DFT results

compound; space group; system; method; remark; result; experimental value
ordered Zr0.75Ti0.25S2; -; neutral V_Zr defect in a sheet, supercell of 36 atoms; HSE06 hybrid DFT; -; "theoretical maximum gap around the Fermi energy 1.858 eV; theoretical energy of the lowest unoccupied state relative to the highest occupied state 1.858 eV"; -
Sc4In3N7; Imm2; neutral In-on-Sc antisite (site 2 of 4), 28-atom cell; r2SCAN meta-GGA; -; "theoretical maximum gap around the Fermi energy 1.625 eV; theoretical energy of the lowest unoccupied state relative to the highest occupied state 1.625 eV"; -
Ca2LaNbO6; Pc, #7; -; GW (G0W0@r²SCAN); -; "theoretical maximum gap around the Fermi energy 5.584 eV; theoretical energy of the lowest unoccupied state relative to the highest occupied state 5.584 eV"; -
AgBr3Rb2; Pnma, #62; -; r2SCAN meta-GGA; -; "theoretical maximum gap around the Fermi energy 3.212 eV; theoretical energy of the lowest unoccupied state relative to the highest occupied state 3.212 eV"; -
TiIrZnGa; F-43m; Cd substituting for Ga, 1 in 8; r2SCAN meta-GGA; -; "theoretical maximum gap around the Fermi energy 0.295 eV; theoretical energy of the lowest unoccupied state relative to the highest occupied state 0.000 eV"; -
O2Si; P1, #1; -; TPSSh; -; "theoretical maximum gap around the Fermi energy 7.098 eV; theoretical energy of the lowest unoccupied state relative to the highest occupied state 7.098 eV"; O2Si (amorphous, fused silica): band gap = 9.0 eV (298 K)
GaLa3O6; Cmc21, #36; -; r²SCAN-L; -; "theoretical maximum gap around the Fermi energy 4.107 eV; theoretical energy of the lowest unoccupied state relative to the highest occupied state 4.107 eV"; -
Ga2Se2Te; I41md; Bi substituting for Te, 1 in 6; DFT (PBEsol); doubtful; theoretical maximum gap around the Fermi energy 0.561 eV; -
CuGeLa3S7; P63, #173; -; DFT (PBEsol); -; "theoretical maximum gap around the Fermi energy 1.683 eV; theoretical energy of the lowest unoccupied state relative to the highest occupied state 1.683 eV"; band gap = 2.57 eV (hexagonal, approximate)
FrRbSb3; Fmmm, #69; Sn_Sb defect (site 1 of 2), 1 out of 18; HISS; -; "theoretical maximum gap around the Fermi energy 0.330 eV; theoretical energy of the lowest unoccupied state relative to the highest occupied state 0.194 eV; total magnetization of the cell 1 μ_B; highest spin moment of any atom 0.174 μ_B"; -
MgS4Se4Zn7; P3m1, #156; I_Se defect (site 3 of 4), with 25% iodine; HSE06 hybrid DFT; doubtful: the moment doesn't fit the electron count, so bands are partly filled on this k-mesh; "theoretical maximum gap around the Fermi energy 1.246 eV; theoretical energy of the lowest unoccupied state relative to the highest occupied state 0.000 eV; total magnetization of the cell 0.774 μ_B; highest spin moment of any atom 0.218 μ_B"; -
Al2SiO5; Pnnm; -; mTASK; -; "theoretical maximum gap around the Fermi energy 8.205 eV; theoretical energy of the lowest unoccupied state relative to the highest occupied state 8.205 eV"; band gap = 9.2 eV (andalusite, 300 K, normal-incidence specular reflectance)
ordered Ge0.75Si0.25; P3, #143; Sb_Si defect (site 1 of 3), with 5.56% antimony; HSE06 hybrid DFT; -; "theoretical maximum gap around the Fermi energy 0.624 eV; theoretical energy of the lowest unoccupied state relative to the highest occupied state 0.000 eV"; -
Cu3LiTe4Ti; P-43m, #215; Mn_Li defect, 1 out of 4; HSE06 hybrid DFT; -; "theoretical maximum gap around the Fermi energy 1.119 eV; total magnetization of the cell 4 μ_B; highest spin moment of any atom 4.315 μ_B"; undoped Cu3LiTe4Ti (P-43m): band gap = 1.34 eV (powder, diffuse reflectance)
Pb7S5Se2; P-1, #2; Al_Pb defect (site 1 of 4), 1 out of 14; optB88-vdW; -; "theoretical maximum gap around the Fermi energy 0.650 eV; theoretical energy of the lowest unoccupied state relative to the highest occupied state 0.000 eV"; -
CsF6RbTe; P3, #143; neutral Li_i defect, supercell of 27 atoms; DD-RSH-CAM; doubtful; theoretical maximum gap around the Fermi energy 4.716 eV; -
Ga7AlTe3Se5; P3m1; Cl substituting for Se (site 4 of 5), 6.67% Cl; DD-r²SCANH; -; "theoretical maximum gap around the Fermi energy 1.056 eV; highest spin moment of any atom 0.083 μ_B"; -
Li6Nb2PO6; P1; close pair; WC; doubtful; theoretical maximum gap around the Fermi energy 0.960 eV; -
H6Na2O6Pt; P-3, #147; Sr_Na defect, with 25% strontium; HSE06+D3(BJ); -; "theoretical maximum gap around the Fermi energy 2.994 eV; theoretical energy of the lowest unoccupied state relative to the highest occupied state 0.000 eV; total magnetization of the cell 1 μ_B; highest spin moment of any atom 0.655 μ_B"; -
SrO2; Cmcm; K substituting for Sr, 1 in 12; HSE06 hybrid DFT; -; "theoretical maximum gap around the Fermi energy 3.809 eV; theoretical energy of the lowest unoccupied state relative to the highest occupied state 0.417 eV; total magnetization of the cell 1 μ_B; highest spin moment of any atom 0.300 μ_B"; -
Cd4HgTe5; Cm; neutral Hg-on-Te antisite (site 5 of 5), 30-atom cell; HSE06 hybrid DFT; -; theoretical maximum gap around the Fermi energy 1.104 eV; undoped Cd4HgTe5 (alloy, F-43m): band gap = 1.05 eV (300 K, optical transmission)
CrFrSe2; R3m, #160; -; optPBE-vdW; -; "theoretical maximum gap around the Fermi energy 0.943 eV; theoretical energy of the lowest unoccupied state relative to the highest occupied state 0.943 eV"; -
AuCoF6; -; sheet; HSEsol; -; "theoretical maximum gap around the Fermi energy 3.358 eV; theoretical energy of the lowest unoccupied state relative to the highest occupied state 3.358 eV; highest spin moment of any atom 3.125 μ_B"; -
ordered AlP0.2Sb0.8; Cm, #8; Ge_P defect, 1 out of 5; HSE06 hybrid DFT; -; "theoretical maximum gap around the Fermi energy 1.408 eV; theoretical energy of the lowest unoccupied state relative to the highest occupied state 0.000 eV"; -